DFT results

PbMgSSe [P$\bar{6}$m2], +1.6% biaxial strain in the (0001) plane, other dimensions held | DFT-PBEsol | calculated smallest direct gap 0.781 eV
Hg$_2$GeSiP$_4$ [I$\bar{4}$] | DFT (r2SCAN) | bulk modulus 80 GPa
AgNi$_2$S$_4$ [P2/m], at 3 GPa | PET-OMAD-S (machine-learned potential) | volume 15.9 Å³ per atom
sodium bismuth sulfide [I4$_1$/amd], +0.5% uniaxial strain along [110] | DFT (r2SCAN) | calculated band gap 1.02 eV [measured: NaBiS2 (alloy, Fm-3m): band gap 1.4 eV (nanostructure, optical absorption)]